First-principles data

* IrIn3 in P4_2/mnm, #136, 4f core orbital of iridium, reference: iridium, in space group 225: DFT (r2SCAN) BE relative to EF 60.40 eV, core-level binding energy shift -0.40 eV, initial-state contribution to the core-level shift -0.72 eV, screening contribution to the core-level shift 0.32 eV
* BaPtP in P2_13, #198: DFT (r2SCAN) shortest Pt–P bond length 2.37 Å, shortest Ba–P bond length 3.16 Å
* HgBeTe2 in Cm, #8, n-type conduction: HSE06 + spin-orbit coupling Seebeck coefficient S at T = 900 K and doping concentration 1e+18 cm⁻³ -644 μV K⁻¹, Seebeck coefficient S at T = 900 K and doping concentration 1e+19 cm⁻³ -448 μV K⁻¹, Seebeck coefficient S at T = 900 K and doping concentration 1e+20 cm⁻³ -260 μV K⁻¹, Seebeck coefficient S at T = 900 K and doping concentration 1e+21 cm⁻³ -103 μV K⁻¹
* Ti3O3N2 in Cmcm, #63, hole carriers: HSE06 + spin-orbit coupling largest ratio of power factor to scattering time at 300 K 3.7 ×10¹⁰ W/(m K² s), largest ratio of power factor to scattering time at 600 K 9.9 ×10¹⁰ W/(m K² s), largest ratio of power factor to scattering time at 900 K 21 ×10¹⁰ W/(m K² s)
* ordered GaSb0.5P0.5 in P-4m2, #115: r²SCAN+rVV10 cv at 298 K 0.313 kJ/(kg K)
* Sn2SeS3 in P-1: r²SCAN and r²SCAN+rVV10 static dielectric constant ε0 13.2
* Sb2SeS2 in R-3m, #166, hole carriers: r²SCAN + spin-orbit coupling (remark: The undoped crystal's own electrons and holes change the coefficient by 10 μV/K or more up to 10¹⁸ per cm³ at 600 K and up to 10¹⁹ at 900 K, and the second set's often at heavier doping and lower temperature too. Those values, of which some even have their sign reversed, hang on the gap, and on giving electrons and holes the same relaxation time. r2SCAN usually makes a gap too narrow. HSE06 gives these bands a gap of 0.76 eV) largest ratio of power factor to scattering time at 300 K 31 ×10¹⁰ W/(m K² s), largest ratio of power factor to scattering time at 600 K 72 ×10¹⁰ W/(m K² s), largest ratio of power factor to scattering time at 900 K 100 ×10¹⁰ W/(m K² s)
* BaTi2O5 in Pnma: DFT (r2SCAN) highest phonon frequency ω_max 912 cm^-1, maximum ωLO(Γ) 912 cm^-1, average phonon frequency 359 cm^-1, Debye temperature from the mean lattice vibrational frequency 688 K, maximum phonon gap 21 cm^-1, zero-point energy 66.7 meV/atom
* magnesium telluromolybdate in P2_12_12, #18: r²SCAN+rVV10 average frequency weighted by the Mg partial VDOS 294 cm^-1, average frequency weighted by the Mo partial VDOS 285 cm^-1, average frequency weighted by the Te partial VDOS 184 cm^-1, average frequency weighted by the O partial VDOS 440 cm^-1
* LiNbO3-type ZnSnO3 in R3c: DFT (r2SCAN) fixed-lattice el-ph contribution to dE_g/dT at 300 K -0.63 meV/K, fixed-lattice el-ph contribution to ΔEg(ZPR) -384 meV, vibrational correction to the static bandgap at 300 K without lattice expansion -489 meV
* gallium(III) sulfide in Imm2, #44, T/K = 600: DFT (r2SCAN) median mean free path of heat-carrying phonons 38 nm, median speed of heat-carrying phonons 2.5 km/s, median lifetime of the phonons responsible for heat conduction 14 ps
* beta-lithium metatitanate in C2/c, #15, T/K = 300: DFT (r2SCAN) a-axis lattice thermal conductivity 3.1 W/(m·K), phonon thermal conductivity along b 3.4 W/(m·K), κ_lat (c axis) 2.5 W/(m·K); vs observed: thermal conductivity = 3 W/(m K) (polycrystal, 300 K, laser flash diffusivity and heat capacity)
* Ca3NiTiO6 in R-3c: r²SCAN+U average on-site harmonic force constant for calcium 131 N/m, average on-site harmonic force constant for nickel 125 N/m, average on-site harmonic force constant for titanium 367 N/m, average on-site harmonic force constant for oxygen 166 N/m
* YScS3 in Pnma: DFT (r2SCAN) (remark: without LO-TO splitting) highest phonon wavenumber at q = 0 (without LO–TO splitting) 394 cm^-1
* Mg2SeS in P-4m2, #115: hybrid DFT (HSE06) optical dielectric constant 4.01, n 2.00, Δn 0.001, reflectivity below the band gap 0.111, electronic part of the polarisability (αel) 11.7 Å³ per formula unit
* stannite CuZn2GaSe4: DFT (r2SCAN) ordinary index of refraction no (E ⊥ c) 2.781, n (E ∥ c) 2.757